Benchmark for HoCoSi2 (Cmcm)

### Volume
| source | value | notes |
|---|---|---|
| r2SCAN | 15.85 Å³/atom | calculated |
| lab | 15.36 Å³/atom | diffraction |